Calculated properties

Task: estimate the PBE+MBD-FI result for triclinic tungsten oxytetrafluoride (WOF4) (space group No. 2) (scheme: MBD-FI, parts: molecules).
Answer: volume in PBE+MBD-FI 16.24 Å³ per atom and lattice energy in PBE+MBD-FI 64.1 kJ/mol
In experiments on WOF4 (C2/m), the volume is 14.86 Å³/atom (diffraction).

Task: estimate the PBE+MBD-FI result for β-mercuric iodide (scheme: MBD-FI, parts: molecules).
Answer: volume in PBE+MBD-FI 42.32 Å³ per atom and lattice energy in PBE+MBD-FI 64.2 kJ/mol
When it is measured, the volume is 40.75 Å³/atom (diffraction).

Q: What does PBE+MBD-FI give for HgBr2 (space group Cmc21) (scheme: MBD-FI, parts: molecules)?
A: The volume in PBE+MBD-FI is 35.27 Å³ per atom and the lattice energy in PBE+MBD-FI is 61.5 kJ/mol.
When it is measured, the volume is 32.73 Å³/atom (diffraction).